B2 HfPt [No. 221] was studied in r2SCAN, where its net magnetic moment μ equals 0.00 Bohr magnetons per atom.
Within our DFT code (PBEsol), HfO2: polar orthorhombic HfO2 with 1 N and 3 H added, and 1 O removed, in charge state −1, structure 84dd18 is found to have an E − E$_{start}$ of -0.15 eV.
Ru: the Ru(0001) surface with 1 C and 3 O added, structure 2096e6 was studied in our DFT code (PBEsol), where its E − E$_{start}$ equals -0.53 eV.
Within r2SCAN, a (100)-oriented Pd$_8$P surface [No. 129] is found to have a workfunction of 4.87 eV.
Within r2SCAN, Si: silicon with 2 O and 2 P added, and 2 Si removed, in charge state +1, structure b71c42 is found to have an E − E$_{start}$ of -0.16 eV.
Within RPBE, the (111) surface of UPt3 [Pm-3m] is found to have an E$_{ad}$ of H using RPBE of -0.03 eV, a CO adsorption energy using the revised PBE functional of Hammer, Hansen and Nørskov of -0.80 eV and an E$_{ads}$(H) − E$_{ads}$(CO) (RPBE) of 0.77 eV.
Within r2SCAN, TlPbLaF6 [P-6] is found to have a theoretical minimum vertical gap between the valence and conduction bands of 3.77 eV.
Si(111)–CH$_3$ (ε = +1.2%) was studied in our DFT code (LDA) (remark: counted from the hydrogen-terminated face), where its Δ(surface stress) equals 0.220 N/m.
Sr$_3$Sn$_4$Te$_7$ [No. 146] was studied in r²SCAN+rVV10, where its E$_f$ equals -0.99 eV/atom.
SrY2O4 [Fd-3m] (gap: G0W0, wavelength: 589, thickness: 500) was studied in an independent-particle absorption spectrum (r²SCAN, shifted to G0W0's gap), where its theoretical absorption onset relative to the band gap equals 0.28 eV, its refractive index at a wavelength of 589 nm equals 1.82 and its optical anisotropy Δn (589 nm) equals 0.000.
Within r2SCAN, HoOF [R-3m] (remark: 4f moments left out) is found to have a net magnetic moment μ of 0.00 Bohr magnetons per atom.
Within r2SCAN, the (100) surface of BaPtSi [P213] is found to have a workfunction of 2.90 eV.
CaGaN [P4/nmm] was studied in r²SCAN+rVV10, where its average volume per atom equals 15.7 A^3/atom. Experimentally, it has a volume of 16.05 Å³/atom (diffraction).
BaPa2Ir3 [Cmcm] was studied in r2SCAN, where its E$_f$ equals -0.75 eV/atom.
Within r²SCAN+rVV10, Hf$_2$Pd [No. 139] is found to have a net magnetic moment μ of 0.00 Bohr magnetons per atom.
VCu$_2$Ga$_5$ [No. 139] was studied in r2SCAN, where its maximum local magnetic moment equals 2.01 μ_B, its net magnetization equals 0.00 T, its abs(P(E$_F$)) equals 0.0 % and its energetic preference for ferromagnetism over the lowest-lying alternative ordering equals -40 meV per magnetic atom.
CaMgBe$_4$As$_4$ [No. 164] was studied in r²SCAN+rVV10, where its E$_f$ equals -0.61 eV/atom.
a (11-1)-oriented RuSb$_2$Te surface [No. 2] was studied in r²SCAN+rVV10, where its workfunction equals 4.72 eV.
Within r2SCAN, KLaHfO$_4$ [No. 113] is found to have a theoretical bandgap of 4.42 eV.
Within r2SCAN, EuZnAsF [No. 129] is found to have a net magnetic moment μ of 0.00 Bohr magnetons per atom.
Within VASP (RPBE), Cu$_3$Pd-coated palladium (111) at 90 °C under a strain of −2% is found to have a minimum exchange energy with the second layer of -0.30 eV, a ΔE for CO adsorption of -1.34 eV, a ν(M–CO) of atop CO of 439 cm-1 and an atop CO C-O stretch of 2058 cm-1.
a (011)-oriented ThNH surface [No. 62] was studied in r²SCAN+rVV10, where its γ$_{surf}$ equals 1.15 J/m2.
Ge, doped with 10^20.45 cm⁻³ Ga, grown at 600 °C was studied in HSE (25% exact exchange in Si, 33% in Ge), where its acceptor ionization energy E$_A$ equals 0.00983 eV.
Na$_5$CaDy$_3$Cl$_{16}$ [No. 3] (element: Na, temperature: 600, vacancies: 2) was studied in PET-OMat corrected by r²SCAN+rVV10, by classical dynamics, where its base-10 logarithm of the sodium tracer diffusivity D* (or its upper bound) at 600 K and 2% vacancies on the Na sublattice, by MD using a DFT-corrected machine-learning potential equals -5.30 cm²/s, its logarithm of the sodium ion conductivity (or its upper limit) at 600 K with 2% vacancies on the sodium sublattice equals -0.76 log₁₀ of S/cm and its Na diffusion activation energy E$_a$ (2% of Na sites vacant, MD with a DFT-corrected MLIP) equals 0.32 eV.
Within r²SCAN+rVV10, a (110)-oriented LaCoSb$_2$ surface [No. 129] is found to have a workfunction of 3.71 eV.
AcIr$_2$B$_2$ [No. 180] was studied in PBE, where its average volume per atom equals 16.1 A^3/atom.
Within r²SCAN+rVV10, LuPtSn [No. 216] is found to have a D$_{calc}$ of 11.84 g/cm3, a ΔE vs. competing phases of 36 meV per atom, a cohesion energy of 5.84 eV/atom and an electronic density of states at the Fermi level N(E$_F$) of 0.82 per eV per atom.
Within r2SCAN, Rh$_3$Se$_8$ [No. 148] is found to have a theoretical bandgap of 0.00 eV.
ReMnIr$_2$ [No. 25] was studied in r2SCAN, where its E$_f$ equals -0.28 eV/atom.
Within r2SCAN, Ge$_2$O$_3$Cl$_2$ [No. 150] is found to have an average volume per atom of 26.2 A^3/atom.
a (001)-oriented Sr$_2$HfZrSb$_2$ surface [No. 115] was studied in r²SCAN+rVV10, where its workfunction equals 2.28 eV.
Within r²SCAN+rVV10, the (0001) surface of RbNa3Th2P4 [P-3m1] is found to have a VBM depth below vacuum of 1.82 eV.